Computed values

In experiments on C (Fd-3m), the shear modulus is 535 GPa (diamond, isotropic average), the Young's modulus is 1140 GPa (diamond, approximate), the C11 is 1040 GPa (diamond, single crystal, 298 K), the C12 is 125.2 GPa (diamond), the C44 is 578.3 GPa (diamond, single crystal, isotopically pure 12C (13C fraction 0.0), Brillouin scattering) and the Poisson's ratio is 0.07 (diamond, CVD). At the CHGNet 0.3.0 (machine-learned potential) level, diamond (carbon) shows a polycrystalline shear modulus in the Voigt-Reuss-Hill approximation of 245.6 GPa, a polycrystalline Young's modulus (Hill) of 586.1 GPa, a C11 of 555.1 GPa, a C12 of 200.1 GPa, a C44 of 305.3 GPa and a ν (Hill average) of 0.193. At the SevenNet-l3i5 (machine-learned potential) level, Al3InSb2As2 (No. 25) shows a polycrystalline shear modulus in the Voigt-Reuss-Hill approximation of 20.25 GPa, a polycrystalline Young's modulus (Hill) of 53.93 GPa, a ν (Hill average) of 0.332, an empirically estimated Vickers hardness of 3.058 GPa, a longitudinal acoustic velocity (polycrystalline average) of 4.330 km/s and an isotropic aggregate V_S of 2.174 km/s. Measurements on ZnO (P63mc) find a shear modulus of 45.5 GPa (298 K, isotropic average from single-crystal elastic constants) and a Young's modulus of 122 GPa (single crystal). According to PBEsol+D3, BCT-zinc(II) oxide has a polycrystalline shear modulus in the Voigt-Reuss-Hill approximation of 28.39 GPa, a polycrystalline Young's modulus (Hill) of 79.82 GPa, a C11 of 146.2 GPa, a C12 of 121.3 GPa and a C13 of 141.1 GPa. In experiments on GaAs (F-43m), the Young's modulus is 116 GPa, the Poisson's ratio is 0.24 and the microindentation hardness is 7.5 GPa. In experiments on GaAs (phase not stated), the shear modulus is 46.6 GPa (isotropic average). According to PBE, wurtzite gallium(III) arsenide has a polycrystalline shear modulus in the Voigt-Reuss-Hill approximation of 39.72 GPa, a polycrystalline Young's modulus (Hill) of 97.51 GPa, an energy relative to zinc blende of 11.95 meV atom⁻¹, a ν (Hill average) of 0.228 and an empirically estimated Vickers hardness of 5.997 GPa. Experimentally, Ge (Fd-3m) has a shear modulus of 54.8 GPa, a Young's modulus of 131.6 GPa (isotropic aggregate from single-crystal elastic data), a Poisson's ratio of 0.28, a microindentation hardness of 7.644 GPa and a longitudinal speed of sound of 5400 m/s. According to PET-MAD-S 1.6 (machine-learned potential), R8 germanium has a polycrystalline shear modulus in the Voigt-Reuss-Hill approximation of 42.45 GPa, a polycrystalline Young's modulus (Hill) of 102.7 GPa, a total energy per atom referenced to the hexagonal diamond (lonsdaleite) phase of 171.4 meV atom⁻¹, a ν (Hill average) of 0.210, an empirically estimated Vickers hardness of 6.409 GPa and a longitudinal acoustic velocity (polycrystalline average) of 4.479 km/s. According to SevenNet-l3i5 (machine-learned potential), Co3Pb2S2 (R-3m) has a polycrystalline shear modulus in the Voigt-Reuss-Hill approximation of 28.73 GPa, a polycrystalline Young's modulus (Hill) of 77.00 GPa, a C11 of 140.8 GPa, a C12 of 73.07 GPa, a C13 of 58.44 GPa and a C33 of 88.44 GPa. According to PET-OMat-S (machine-learned potential), ordered InP0.6As0.4 (No. 160) has a polycrystalline shear modulus in the Voigt-Reuss-Hill approximation of 28.61 GPa, a polycrystalline Young's modulus (Hill) of 72.79 GPa, a C11 of 97.08 GPa, a C12 of 34.71 GPa, a C13 of 27.73 GPa and a C33 of 104.7 GPa. At the PET-OMat-S (machine-learned potential) level, ordered Hf0.25Zr0.75 (No. 47) shows a polycrystalline shear modulus in the Voigt-Reuss-Hill approximation of 30.86 GPa, a polycrystalline Young's modulus (Hill) of 82.66 GPa, a ν (Hill average) of 0.339, a longitudinal acoustic velocity (polycrystalline average) of 3.944 km/s, an isotropic aggregate V_S of 1.946 km/s and an elastic-constant Debye temperature T_D of 228.6 K. According to PET-OMAD-S (machine-learned potential), rutile tungsten(IV) oxide has a polycrystalline shear modulus in the Voigt-Reuss-Hill approximation of 134.3 GPa, a polycrystalline Young's modulus (Hill) of 348.3 GPa, a C11 of 394.5 GPa, a C12 of 305.0 GPa, a C13 of 166.7 GPa and a C33 of 500.3 GPa. At the PET-OMat-S+D3(BJ) (machine-learned potential) level, Li2CdSnS4 (I-42m) shows a polycrystalline shear modulus in the Voigt-Reuss-Hill approximation of 16.33 GPa, a polycrystalline Young's modulus (Hill) of 43.46 GPa, a C11 of 60.22 GPa, a C12 of 42.66 GPa, a C13 of 34.12 GPa and a C33 of 48.64 GPa. According to MACE-MPA-0 (machine-learned potential), BeZn2 (Amm2) has a polycrystalline shear modulus in the Voigt-Reuss-Hill approximation of 38.01 GPa and a polycrystalline Young's modulus (Hill) of 99.48 GPa. At the PET-OMat-S (machine-learned potential) level, Zr6GaSn (No. 187) shows a polycrystalline shear modulus in the Voigt-Reuss-Hill approximation of 40.89 GPa, a polycrystalline Young's modulus (Hill) of 107.5 GPa, a C11 of 145.5 GPa, a C12 of 85.70 GPa, a C13 of 59.77 GPa and a C33 of 166.1 GPa. At the PET-MAD-S 1.6 (machine-learned potential) level, CdMgSSe (No. 25) shows a polycrystalline shear modulus in the Voigt-Reuss-Hill approximation of 17.83 GPa, a polycrystalline Young's modulus (Hill) of 48.13 GPa, a ν (Hill average) of 0.350, a longitudinal acoustic velocity (polycrystalline average) of 4.388 km/s, an isotropic aggregate V_S of 2.109 km/s and an elastic-constant Debye temperature T_D of 239.3 K. Measurements on ZnF2 (P42/mnm) find a shear modulus of 39.4 GPa. Measurements on ZnF2 (rutile, P42/mnm) find a Poisson's ratio of 0.334 (296 K, Hill average from single-crystal elastic constants, ultrasonic pulse), a longitudinal speed of sound of 5.643 km/s (296 K, isotropic Hill average from single-crystal elastic constants, ultrasonic pulse), a transverse speed of sound of 2.818 km/s (298 K, Hill average of single-crystal constants, ultrasonic pulse) and a Debye temperature of 294 K (from Moessbauer effect, Zn-67 Moessbauer). According to revPBE+D3, ZnF2 (Pbcn) has a polycrystalline shear modulus in the Voigt-Reuss-Hill approximation of 23.31 GPa, a polycrystalline Young's modulus (Hill) of 64.94 GPa, a ν (Hill average) of 0.393, a longitudinal acoustic velocity (polycrystalline average) of 5.172 km/s, an isotropic aggregate V_S of 2.174 km/s and an elastic-constant Debye temperature T_D of 323.4 K. According to vdW-DF-C09, Cs2HgSe (No. 225) (fixed Cs2HgTe cell) has a polycrystalline shear modulus in the Voigt-Reuss-Hill approximation of 6.39 GPa, a polycrystalline Young's modulus (Hill) of 16.39 GPa, a C11 of 16.18 GPa, a C12 of 10.79 GPa and a C44 of 11.24 GPa. At the PET-OMat-S+D3(BJ) (machine-learned potential) level, ordered W0.25Mo0.75S2 (No. 187) shows a polycrystalline shear modulus in the Voigt-Reuss-Hill approximation of 36.82 GPa, a polycrystalline Young's modulus (Hill) of 91.34 GPa, a C11 of 217.7 GPa, a C12 of 53.45 GPa, a C13 of 10.97 GPa and a C33 of 59.02 GPa. At the MACE-MPA-0 (machine-learned potential) level, ordered CdS0.5Se0.5 (No. 156) (fixed Hg2SSe cell) shows a polycrystalline shear modulus in the Voigt-Reuss-Hill approximation of 14.52 GPa, a polycrystalline Young's modulus (Hill) of 38.68 GPa, a C11 of 57.34 GPa, a C12 of 30.81 GPa, a C13 of 24.31 GPa and a C33 of 72.18 GPa. At the PET-OMAD-S (machine-learned potential) level, W2Ta2Si3Ge (Pmm2) shows a polycrystalline shear modulus in the Voigt-Reuss-Hill approximation of 64.31 GPa and a polycrystalline Young's modulus (Hill) of 173.5 GPa. According to PET-OMat-S (machine-learned potential), NbAlC2 (No. 123) has a polycrystalline shear modulus in the Voigt-Reuss-Hill approximation of 166.7 GPa, a polycrystalline Young's modulus (Hill) of 406.8 GPa, a C11 of 522.4 GPa, a C12 of 89.83 GPa, a C13 of 132.4 GPa and a C33 of 428.7 GPa. When CdS (P63mc) is measured, the shear modulus is 15 GPa, the Young's modulus is 45 GPa and the Poisson's ratio is 0.364 (isotropic average of measured elastic constants). According to PET-OMAD-S (machine-learned potential), zinc-blende cadmium(II) sulfide (No. 216) has a polycrystalline shear modulus in the Voigt-Reuss-Hill approximation of 16.51 GPa, a polycrystalline Young's modulus (Hill) of 45.37 GPa, a C11 of 72.12 GPa, a C12 of 53.98 GPa, a C44 of 24.63 GPa and a ν (Hill average) of 0.374. At the SevenNet-l3i5 (machine-learned potential) level, ZrGe2S2O4 (No. 1) shows a polycrystalline shear modulus in the Voigt-Reuss-Hill approximation of 21.35 GPa, a polycrystalline Young's modulus (Hill) of 53.27 GPa, a ν (Hill average) of 0.248, a longitudinal acoustic velocity (polycrystalline average) of 4.175 km/s, an isotropic aggregate V_S of 2.418 km/s and an elastic-constant Debye temperature T_D of 302.5 K. According to r2SCAN, ordered Si0.5Sn0.5 (No. 44) has a polycrystalline shear modulus in the Voigt-Reuss-Hill approximation of 32.58 GPa, a polycrystalline Young's modulus (Hill) of 82.42 GPa, a ν (Hill average) of 0.265, an empirically estimated Vickers hardness of 4.919 GPa, a longitudinal acoustic velocity (polycrystalline average) of 4.889 km/s and an isotropic aggregate V_S of 2.765 km/s. According to SevenNet-l3i5 (machine-learned potential), GeSi7C8 (P3m1) has a polycrystalline shear modulus in the Voigt-Reuss-Hill approximation of 125.0 GPa, a polycrystalline Young's modulus (Hill) of 312.8 GPa, a C11 of 393.6 GPa, a C12 of 150.1 GPa, a C13 of 87.27 GPa and a C33 of 447.2 GPa. According to PET-MAD-S 1.6 (machine-learned potential), In2SbAs (P-4m2) has a polycrystalline shear modulus in the Voigt-Reuss-Hill approximation of 23.37 GPa, a polycrystalline Young's modulus (Hill) of 60.55 GPa, a C11 of 86.90 GPa, a C12 of 22.84 GPa, a C13 of 39.09 GPa and a C33 of 67.93 GPa.